Simulation summary

Crystal  Symmetry  Case  lab value  Theory  Remark  Result
3R-NbSe2  R3m  sheet, 4 layers  -  MS2  -  density of states within about 0.2 eV of the Fermi level 0.846 states/eV per atom
AlN  Fm-3m  (110) surface, 7.2 Å film  AlN (F-43m): smallest direct gap = 5.93 eV (film, spectroscopic ellipsometry)  HSE06  -  computed smallest direct gap 1.910 eV
Bi3Sb3SeTe8  P1, No. 1  -  -  PBE+D3(BJ)  -  lattice constant a 4.299 Å; lattice constant b 10.29 Å; lattice constant c 11.38 Å
RhCo(100) surface  C2/m, No. 12  12.5 Å thick  -  PBEsol  -  work function 5.18 eV
VWSi4(010) surface  Cmmm, No. 65  11.7 Å thick  -  PBE  -  computed band gap 0.00 eV
nickel cobalt sulphide  I4_1/amd, No. 141  neutral S monovacancy (VS), periodic cell with 28 atoms  -  PBE  -  mean outward shift of the defect site's first shell of neighbours 0.204 Å; largest shift of a host atom 0.337 Å
HfZrPdPtSi2  Pmc21  (010) surface, 15.1 Å film  -  PBEsol  -  work function 3.67 eV
Sn2ZrPtS4Se4  -  sheet  -  PET-OMAD-S (machine-learned potential)  doubtful: the cell and its end members may not have kept one structure  energy of mixing from SnPtS2Se2 and SnZrS2Se2 as such sheets 34.35 meV/atom